YO (R-3m, No. 166)
functional: DFT (r2SCAN)
remark: metallic, and in good metals electrons carry most of the heat
K/μ: 2.17
longitudinal speed of sound: 6.15 km s⁻¹
transverse wave speed cT: 3.29 km s⁻¹
Debye velocity: 3.67 km s⁻¹
θD: 417 K
minimum lattice thermal conductivity κ_min: 1.0 W/m-K

PdSbTe4 (P2/m, No. 10)
functional: r²SCAN+rVV10
remark: metallic, and in good metals electrons carry most of the heat
K/μ: 3.00
longitudinal speed of sound: 3.15 km s⁻¹
transverse wave speed cT: 1.51 km s⁻¹
Debye velocity: 1.70 km s⁻¹
θD: 167 K
minimum lattice thermal conductivity κ_min: 0.37 W/m-K

SrNb5O8 (P4/m)
functional: DFT (r2SCAN)
remark: metallic, and in good metals electrons carry most of the heat
K/μ: 2.25
longitudinal speed of sound: 6.85 km s⁻¹
transverse wave speed cT: 3.62 km s⁻¹
Debye velocity: 4.04 km s⁻¹
θD: 517 K
minimum lattice thermal conductivity κ_min: 1.4 W/m-K

CaIr(BO3)2 (R-3, No. 148)
functional: DFT (r2SCAN)
K/μ: 2.58
longitudinal speed of sound: 6.26 km s⁻¹
transverse wave speed cT: 3.16 km s⁻¹
Debye velocity: 3.55 km s⁻¹
θD: 481 K
minimum lattice thermal conductivity κ_min: 1.5 W/m-K

BaPd3Pt2 (P6/mmm, No. 191)
functional: DFT (r2SCAN)
remark: metallic, and in good metals electrons carry most of the heat
K/μ: 2.72
longitudinal speed of sound: 3.96 km s⁻¹
transverse wave speed cT: 1.97 km s⁻¹
Debye velocity: 2.21 km s⁻¹
θD: 244 K
minimum lattice thermal conductivity κ_min: 0.61 W/m-K

B-type Sc2O3 (C2/m)
functional: DFT (r2SCAN)
K/μ: 2.24
longitudinal speed of sound: 8.55 km s⁻¹
transverse wave speed cT: 4.53 km s⁻¹
Debye velocity: 5.06 km s⁻¹
θD: 676 K
minimum lattice thermal conductivity κ_min: 2.0 W/m-K
experiment: Sc2O3 (Ia-3): longitudinal speed of sound = 8.803 km/s (polycrystal, 99.8% dense, ultrasonic pulse-echo), transverse speed of sound = 4.8 km/s (at room temperature, by ultrasonic pulse-echo, on a polycrystal)

C11H9N3O4 (P21/m)
functional: r²SCAN+rVV10
K/μ: 2.58
longitudinal speed of sound: 4.73 km s⁻¹
transverse wave speed cT: 2.39 km s⁻¹
Debye velocity: 2.68 km s⁻¹
θD: 380 K
minimum lattice thermal conductivity κ_min: 1.2 W/m-K

Zr2Cu3 (P4/nmm, No. 129)
functional: DFT (r2SCAN)
remark: metallic, and in good metals electrons carry most of the heat
K/μ: 2.65
longitudinal speed of sound: 5.04 km s⁻¹
transverse wave speed cT: 2.52 km s⁻¹
Debye velocity: 2.83 km s⁻¹
θD: 334 K
minimum lattice thermal conductivity κ_min: 0.88 W/m-K
experiment: Zr2Cu3 (amorphous): Debye temperature = 230 K (calorimetric)